r2SCAN predicts that RbSrI3 (Cmcm) has a volume of 46 Å³/atom. r2SCAN predicts that FeCsSiO₄ (P6₃, no. 173) has a volume of 17 Å³/atom. r2SCAN+rVV10 predicts that NiTeSe₅ (Immm, no. 71) has a volume of 22 Å³/atom. r2SCAN gives Sc2AlN3 (Pmn21) a volume of 11 Å³/atom. r2SCAN predicts that WN₂ (tungsten dinitride) (P6₃/mmc, no. 194) has a volume of 12 Å³/atom. Experimentally, WN2 (R-3m) has a volume of 13.18 Å³/atom (diffraction). r2SCAN+U gives VGaFe₂O₆ (P1, no. 1) a volume of 11 Å³/atom. r2SCAN predicts that ScCaCF (Pmmn, no. 59) has a volume of 16 Å³/atom. r2SCAN gives Ni₈CrSi₂ (Immm, no. 71) a volume of 11 Å³/atom. r2SCAN+rVV10 predicts that Nb₃P₄ (C2/m, no. 12) has a volume of 16 Å³/atom. r2SCAN+U predicts that Co4Fe8V3O18(PO4)3 (C2) has a volume of 12 Å³/atom. r2SCAN predicts that NbGa₂O₅ (Pna2₁, no. 33) has a volume of 12 Å³/atom. r2SCAN+rVV10 predicts that V3PdSb3 (C2/m) has a volume of 19 Å³/atom.